First-principles data

| Compound | Space group | System | Method | Remark | Top optical phonon [cm-1] | lab value |
|---|---|---|---|---|---|---|
| CO2 | Pnma | at 3 GPa | rev-vdW-DF2 | doubtful: the differences between the cells may be largely numerical noise or rounding; without LO-TO splitting | 2342 | CO2 (alpha-CO2 (cubic), Pa-3): highest zone-centre phonon 2344 cm⁻¹ (film, 65 K, infrared transmission spectroscopy) |